First-principles data

hybrid DFT (HSE06) gives a 2D sheet of LaTlI a calculated largest Eg near the Fermi energy of 0.663 eV and a calculated E_gap (HOMO-LUMO) of 0.663 eV.
HISS predicts that the V_F^0 defect in K2PdF6 (P-3m1, no. 164) (27-atom host supercell) has a calculated largest Eg near the Fermi energy of 4.353 eV, a calculated E_gap (HOMO-LUMO) of 4.353 eV, a total magnetic moment per cell of 1 μB and a maximum site-projected spin moment of 0.620 μB.
rVV10 predicts that La2STe2 (Cmc21, no. 36) has a calculated largest Eg near the Fermi energy of 1.238 eV and a calculated E_gap (HOMO-LUMO) of 1.238 eV.
hybrid DFT (HSE06) gives the K_Sr defect (8-fold site) in Sr3SiO5 (I4/mcm, no. 140) (sublattice concentration 1/12) a calculated largest Eg near the Fermi energy of 5.029 eV, a calculated E_gap (HOMO-LUMO) of 0.064 eV, a total magnetic moment per cell of 1 μB and a maximum site-projected spin moment of 0.472 μB.
RS-DDH predicts that a neutral B vacancy in RaCuB2O5 (C2) (27-atom cell) (remark: doubtful) has a calculated largest Eg near the Fermi energy of 2.715 eV.
DFT (PBEsol) gives the O_i^0 defect in CaPbSn2O6 (Amm2, no. 38) (30-atom host supercell) a calculated largest Eg near the Fermi energy of 1.074 eV and a calculated E_gap (HOMO-LUMO) of 1.074 eV.
hybrid DFT (HSE06) gives S substituting for O in BaB2GeO6 (R-3) (1 in 24) a calculated largest Eg near the Fermi energy of 4.992 eV and a calculated E_gap (HOMO-LUMO) of 4.992 eV.
When undoped CuInS2 (chalcopyrite, I-42d) is measured, the band gap is 1.55 eV (single crystal, 4.2 K, photoluminescence). B3LYP predicts that the Re_In defect in CuAu-type CuInS2 (sublattice concentration 1/8) (remark: doubtful) has a calculated largest Eg near the Fermi energy of 1.059 eV.
hybrid DFT (HSE06) predicts that Sb substituting for S (site 1 of 2) in a sheet of TiS2I2 (1 in 12) (remark: doubtful) has a calculated largest Eg near the Fermi energy of 0.852 eV.
LDA+U gives the S_F defect (site 3 of 3) in UOF4 (R3m, no. 160) (sublattice concentration 1/24) (remark: doubtful) a calculated largest Eg near the Fermi energy of 0.996 eV.
r2SCAN+D3(BJ)-ATM gives the V_Se^0 defect in a sheet of In2SeS (32-atom host supercell) a calculated largest Eg near the Fermi energy of 1.393 eV and a calculated E_gap (HOMO-LUMO) of 1.393 eV.
DFT (r2SCAN) gives Mo substituting for In in spinel CdIn2O4 (Fd-3m) (1 in 8) (remark: doubtful: the moment doesn't fit the electron count, so bands are partly filled on this k-mesh) a calculated largest Eg near the Fermi energy of 1.714 eV and a calculated E_gap (HOMO-LUMO) of 0.000 eV.